Simulation summary

[PBE+D3(BJ)] In2GaSe2S (Cm), +1.6% biaxial strain in the (100) plane: ΔE vs. the undeformed cell = 1.952 meV atom⁻¹, direction-averaged in-plane stress σip (positive for tension) = 0.850 GPa
[PBEsol] CaAl2 (Fd-3m), on the lattice of CaIr2: N(E) within ~0.2 eV of EF = 0.447 states/eV per atom
[PET-OMat-S (machine-learned potential)] InGaN2 (Cm), -3% uniaxial strain along [001]: ΔE vs. the undeformed cell = 8.920 meV atom⁻¹, uniaxial stress σ (positive in tension) = -6.743 GPa
[PBEsol] NiS (P63/mmc), on the lattice of CuS: N(E) within ~0.4 eV of EF = 1.095 states/eV per atom, spin polarisation in the vicinity of the Fermi level = -7.69 %, maximum site-projected spin moment = 0.228 μ_B [experiment: unstrained NiS (hexagonal, P63/mmc): ordered moment 1.7 μB (for Ni, neutron diffraction)]
[PBEsol] rock-salt HgS (Fm-3m), 8 GPa: atomic volume = 19 Å³ per atom [experiment: HgS (F-43m) at ambient pressure: volume 25.05 Å³/atom (diffraction)]
[r2SCAN] Nb7MoN8 (Pmm2), +0.8% biaxial strain in the (010) plane: longest N bond length in the first coordination shell = 2.238 Å, (010) out-of-plane strain = -0.421 %
[PBE] MoSnO4 (Cmmm): theoretical density = 6.326 g/cc, avg. NN distance rNN = 2.041 Å, a-axis lattice constant = 6.757 Å, cell length b = 6.860 Å, lattice parameter c = 3.156 Å, ⟨d⟩ from the Sn site to its 6 NNs = 2.092 Å
[LDA] Nb2MnCoSb2 (R3m) (remark: doubtful: it includes the strain energy of another functional's geometry): heat of formation = -0.4 eV/atom
[PBEsol] Sr2ZnOsO6 (Fm-3m), cell parameters taken from Sr2CdOsO6: avg. NN distance rNN = 2.161 Å, ⟨d⟩ from the Zn site to its 6 NNs = 2.144 Å
[r2SCAN] zinc-blende BP (F-43m), -4.5% uniaxial strain along [111]: calculated minimum direct band gap = 3.059 eV [experiment: BP (F-43m): smallest direct gap 4.25 eV (film, photo- and electroreflectance)]
[r2SCAN] Sc2CF2 (P-3m1): effective mass of electrons = 0.65 m_0
[r2SCAN+rVV10] TiPt3S4Se4 (P2/m) (remark: doubtful: it includes the strain energy of another functional's geometry): heat of formation = -0.6 eV/atom